First-principles data

Rb2MoBr5I in I4mm, #107 | AM05 | magnetization M: 0.22 μB/atom
Cr3GaN in Cmcm, #63, on the lattice of Ti3GaN | HSE12s | magnetization M: 2.19 μB/atom
AgMnF3 in Pm-3m | r2SCAN meta-GGA | magnetization M: 0.98 μB/atom
NbW2Mo3Co7 in R3m, #160, -3.6% biaxial strain in the (0001) plane | r2SCAN meta-GGA | magnetization M: 0.82 μB/atom
Ru6CoNi3 in P4mm, -3.6% biaxial strain in the (001) plane, other dimensions held | SOGGA (remark: doubtful) | magnetization M: 0.08 μB/atom
C12H20CoN2O12 in C2/m, #12 | vdW-DF-C09 | magnetization M: 0.06 μB/atom
Cr2Se2ClI in Pmm2 | r2SCAN+rVV10 | magnetization M: 1.00 μB/atom
RuNi5 in Amm2, +3.6% biaxial strain in the (010) plane | DFT (PBEsol) | magnetization M: 0.60 μB/atom
Au4MnS4 in I-42m, #121 | DFT (PBEsol) | magnetization M: 0.33 μB/atom
Mn2Cl2BrI in R3m, +0.5% uniaxial strain along [0001] | r2SCAN+rVV10 | magnetization M: 1.67 μB/atom
HoFe3Cu2 in P6/mmm, #191 | LDA (VWN) | magnetization M: 0.95 μB/atom
C14H8Fe2N6O4S4 in P-1, at 4 GPa | TM | magnetization M: 0.05 μB/atom
hexagonal Mn5Ge3 in P63/mcm | TM | magnetization M: 1.65 μB/atom [measured: net moment 1.62 μB/atom (on a bulk sample)]
V3Ru2Fe in P4/mmm, #123, at 12 GPa | DFT (PBEsol) | magnetization M: 0.22 μB/atom
ScMnCl5 in C2/c, #15, spins up-up-down-down | BEEF-vdW | magnetization M: 0.00 μB/atom
CrAs2 in Pnnm, spins up-down-up-down | TM | magnetization M: 0.00 μB/atom
RbFeGaF6 in P312, #149, +2.4% shear strain between [0001] and [1-100] | LDA+U | magnetization M: 0.44 μB/atom
O in P42/mnm, at 4 GPa | sX-LDA | magnetization M: 1.00 μB/atom
ordered Cr4In0.5Ga0.5 in P4/m, #83, +4.5% shear strain between [110] and [001] | MS-B86bl | magnetization M: 0.00 μB/atom
MnAu5 in Pmmn, +1.2% biaxial strain in the (100) plane | r2SCAN meta-GGA | magnetization M: 0.74 μB/atom
ordered Mg2Hf0.5Zr0.5FeRh4 in I4/mmm, #139 | MS-B86bl | magnetization M: 0.54 μB/atom
VNi7 in Fm-3m | DFT-LDA | magnetization M: 0.11 μB/atom
Cu2MnSiS3Se in Cm, #8, at 5 GPa | r2SCAN0 | magnetization M: 0.62 μB/atom
NiBiO4 in I41md, #109 | OFR2 | magnetization M: 0.17 μB/atom
LiY2RuO6 in C2/m, #12, at 5 GPa | HSE06 hybrid DFT | magnetization M: 0.30 μB/atom
manganese monoarsenide in P63/mmc, #194 | LDA (VWN) | magnetization M: 1.15 μB/atom [measured: saturation moment per atom 1.7 μB (NiAs type, extrapolated to 0 K, magnetization)]
UFe2P2 in P4/nmm, +0.5% biaxial strain in the (001) plane | PBEsol+SOC | magnetization M: 0.01 μB/atom
MnIr3O8 in R-3m, +2% uniaxial strain along [11-20], other dimensions held | HSE06 hybrid DFT (remark: doubtful: the cells may be in different spin or electronic states, so their differences needn't come from the stated change) | magnetization M: 0.21 μB/atom
IrCo5 in P-62m, #189, +1.2% shear strain between [1-100] and [0001] | vdW-DF-C09 | magnetization M: 1.26 μB/atom
Pb2FeBiO6 in Fm-3m, #225 | MS1 | magnetization M: 0.30 μB/atom
RuCl2F6 in R-3 | HSE12 | magnetization M: 0.22 μB/atom
Ba3Mn2O5 in Immm | r2SCAN meta-GGA | magnetization M: 0.70 μB/atom